[rVV10] VMoTa2S8 (No. 25): frequency of the lowest Γ-point optical mode (negative values denote imaginary frequencies) = 21.87 cm⁻¹
[HSE06] WRuO5 (No. 107) (remark: doubtful): heat of formation = -1.3 eV atom⁻¹
[r2SCAN+D3(BJ)] HgKRbTe (No. 216): heat of formation = -0.9 eV atom⁻¹
[HSE06] AgScBaSe3 (No. 63), in the BaYAgSe3 lattice: frequency of the lowest Γ-point optical mode (negative values denote imaginary frequencies) = 26.13 cm⁻¹
[HSE06] Zn3HgSe2Te2 (No. 160): calculated direct band gap = 0.473 eV, mh* (harmonic average over directions) = 0.211 m0
[r2SCAN] Sb2Te2O7 (C2/m): volume per atom = 17 Å³/atom
[rVV10] GeGa2Te4 (R-3m): calculated band gap Eg = 0.0 eV
[PET-OMAD-S (machine-learned potential)] Al3BN2P2 (No. 115): stiffness matrix element C44 = 105.3 GPa, VRH Poisson's ratio = 0.286, calculated Vickers hardness (empirical relation) = 11.00 GPa, longitudinal wave velocity of the polycrystalline aggregate = 9.087 km/s, polycrystalline shear wave velocity = 4.974 km/s, Debye temperature (elastic) = 705.8 K
[PBEsol] In2Ga5P3Bi4 (R3m): heat of formation = 0.0 eV atom⁻¹
[MS-PBEl] Pb5SeTe4 (R3m): calculated direct band gap = 1.154 eV
[r2SCAN] Ga3NP2 (No. 186): frequency of the lowest Γ-point optical mode (negative values denote imaginary frequencies) = 52.29 cm⁻¹
[SevenNet-l3i5+D3(BJ) (machine-learned potential)] Sn4TiS4Se6 (P3m1): frequency of the lowest Γ-point optical mode (negative values denote imaginary frequencies) = 14.05 cm⁻¹
[PBEsol] CaLu2O4 (Fd-3m): volume per atom = 15 Å³/atom [measured: CaLu2O4 (Pnma): volume 13.29 Å³/atom (diffraction)]
[r2SCAN-L] Ni4Co4AsP3 (No. 107), at a pressure of 5 GPa: density of states within about 0.4 eV of the Fermi energy = 0.377 states/eV per atom
[r2SCAN] GaIn4P3As2 (No. 44), in the In4GaP3Sb2 lattice (remark: doubtful: the gap is so narrow that the bands may be crossed or inverted): calculated direct band gap = 0.118 eV
[PBEsol] In2MgSr (No. 225): G_VRH = 14.47 GPa, Young's modulus (Voigt–Reuss–Hill average) = 38.39 GPa, stiffness matrix element C11 = 55.59 GPa, stiffness matrix element C12 = 27.69 GPa, stiffness matrix element C44 = 14.82 GPa, VRH Poisson's ratio = 0.327
[PBEsol] BaZnGaSi2 (I-4m2): compression modulus = 66 GPa
[r2SCAN] MgCN2 (R-3m), +2% biaxial strain in the (11-20) plane, other dimensions held: avg. NN distance rNN = 1.478 angstrom, minimum first-shell coordination distance d_min of Mg = 2.221 angstrom, largest Mg–ligand distance in the first coordination shell = 2.249 angstrom
[PET-OMAD-S (machine-learned potential)] K2Sb2STe2Se (No. 1) (remark: without LO-TO splitting): highest-frequency Γ mode without LO–TO splitting = 314 cm⁻¹
[LDA] IrMoTaTi (No. 216): heat of formation = -0.6 eV atom⁻¹
[PBEsol] PdLa2Si3 (No. 25), +3% (001) biaxial strain: volume per atom = 22 Å³/atom
[HSE06] Pt3Mg2As (No. 166): volume per atom = 17 Å³/atom
[HSE06] Pt2PdZn4 (I4/mmm) (remark: doubtful: the cell is unstable against strain in DFT): stiffness matrix element C11 = 149.5 GPa, stiffness matrix element C12 = 162.4 GPa, stiffness matrix element C13 = 101.0 GPa, stiffness matrix element C33 = 248.9 GPa, stiffness matrix element C44 = 78.25 GPa
[PET-MAD-S 1.6 (machine-learned potential)] B3N2P (No. 119), at a pressure of 6 GPa (remark: without LO-TO splitting): highest-frequency Γ mode without LO–TO splitting = 1073 cm⁻¹